Calculated properties

Sn5CdO6 [Pmm2] | PBE+D3(BJ) | mean atomic volume: 17 A^3/atom
LaSc2S4Br [P4/mmm] | DFT (r2SCAN) | B0: 57 GPa
K2TaSbO6 [P4/mmm] | DFT-PBE | elastic stiffness coefficient c33: 362.3 GPa | elastic stiffness coefficient c44: 98.72 GPa | Voigt-Reuss-Hill Poisson ratio ν_VRH: 0.211 | longitudinal sound speed in the polycrystalline material: 7.244 km s⁻¹ | transverse elastic wave velocity in the polycrystal: 4.384 km s⁻¹ | elastic Debye temperature θD: 613.5 K
Co2Al13Cd [Amm2], (001) biaxial strain, ε = +0.5% | CHGNet 0.3.0 (machine-learned potential) (remark: doubtful: it relaxed to a cell whose proportions differ from the given one's by over 8%) | mean atomic volume: 17 A^3/atom
table salt (NaCl), same cell size and shape as AgCl | GW (G0W0@PBEsol) | calculated energy band gap: 8.4 eV [measured: unstrained NaCl (NaCl structure, Fm-3m): band gap 8.6 eV]
CsCl-type ruthenium monoaluminide, -1.6% uniaxial deformation along [001] | DFT-PBEsol | density of states within about 0.2 eV of the Fermi energy: 0.768 states/eV per atom | Fermi-surface average of vF: 5.706 10⁵ m/s | E_strained − E_unstrained: 2.679 meV atom⁻¹ | uniaxial normal stress (compression negative): -4.069 GPa
ordered W0.5Mo0.5Te2, 2D sheet, +1.5% in-plane uniaxial strain perpendicular to the shortest lattice vector, other dimensions fixed | DFT-PBEsol | EA: 3.8 eV
ScGeSbSe4 [Cmme] | PET-OMat-S (machine-learned potential) | Hill shear modulus: 29.43 GPa | polycrystalline Young's modulus (Hill): 74.32 GPa | Voigt-Reuss-Hill Poisson ratio ν_VRH: 0.263 | longitudinal sound speed in the polycrystalline material: 4.190 km s⁻¹ | transverse elastic wave velocity in the polycrystal: 2.378 km s⁻¹ | elastic Debye temperature θD: 268.1 K
Ge5Si [P-3m1], (0001) biaxial strain, ε = -3% | GFN1-xTB (tight binding) | E_strained − E_unstrained: 20.70 meV atom⁻¹ | average in-plane stress (σxx + σyy)/2 (tensile > 0): -4.856 GPa
TaSi5Ge6 [P-4m2] | DFT-PBEsol | ρ_calc: 4.755 g/cm³ | avg. NN distance rNN: 2.418 Å | a-axis lattice constant: 3.921 Å | unit-cell edge length c: 17.20 Å | average distance from the Ta site to its 4 nearest neighbors: 2.541 Å
Zr3Si3N8 [R3], +0.8% uniaxial deformation along [0001] | DFT-PBE | E_strained − E_unstrained: 0.681 meV atom⁻¹ | uniaxial normal stress (compression negative): 2.385 GPa
ordered Ba0.5Ca0.5ZrO3 [P4/mmm], P4/mmm (form 1) before relaxation | HSE06@PBE | calculated energy band gap: 5.1 eV
BiInS3 [P2_1/m] | LAK | calculated energy band gap: 1.9 eV [measured: BiInS3 (Pnma): band gap 1.3 eV (film, 500 nm, optical absorption)]
K2SbNbO6 [Pm] | DFT-PBEsol (remark: doubtful: it relaxed to a cell whose proportions differ from the given one's by over 8%) | me*: 0.25 m0
NbW3CrN5 [P3m1] | DFT-PBE | formation energy from the elements: -0.4 eV per atom
SnSi3Ge4 [P-4m2], -1.6% uniaxial strain along [001] | DFT-PBE | a-axis lattice constant: 4.079 Å | unit-cell edge length c: 11.33 Å | ρ_calc: 4.348 g/cm³ | avg. NN distance rNN: 2.462 Å | smallest first-neighbour distance of germanium: 2.436 Å | distance from germanium to the furthest atom in its first coordination sphere: 2.611 Å
LiScFe2O4 [P4/mmm] | DFT (r2SCAN) | density of states within about 0.2 eV of the Fermi energy: 0.270 states/eV per atom | spin polarization near EF: -58.38 % | maximum spin magnetic moment on a single atom: 3.196 μ_B
indium(II) telluride (InTe) [R3m] | PBE+D3(BJ) | mean atomic volume: 35 A^3/atom [measured: InTe (Fm-3m): volume 29.22 Å³/atom (diffraction)]
BiSb3Se2Te4 [Cm], +1.6% biaxial strain in the (001) plane | DFT-PBEsol | a-axis lattice constant: 20.40 Å | b: 4.274 Å | unit-cell edge length c: 7.197 Å | ρ_calc: 6.626 g/cm³ | avg. NN distance rNN: 2.953 Å | smallest first-neighbour distance of selenium: 2.826 Å
ordered Sb2S1.5Se0.5Te, 2D sheet, uniaxial ΔL/L0 = -1.2% along the in-plane direction orthogonal to a shortest lattice vector | PBE+D3(BJ) | calculated energy band gap: 0.7 eV
Heusler TaRu2Al [Fm-3m] | AM05+SOC | density of states within about 0.2 eV of the Fermi energy: 0.039 states/eV per atom
HfNbC2 [P4/mmm], (001) biaxial strain, ε = +1.5% | PET-OMat-S (machine-learned potential) | E_strained − E_unstrained: 9.663 meV atom⁻¹ | average in-plane stress (σxx + σyy)/2 (tensile > 0): 8.361 GPa
Sc2In [P6_3/mmc], (10-10) biaxial strain, ε = -2.4% | DFT (r2SCAN) | mean atomic volume: 22 A^3/atom
Be2LaN2Cl [P-6m2] | PET-MAD-S 1.6+D3(BJ) (machine-learned potential) | formation energy from the elements: -1.0 eV per atom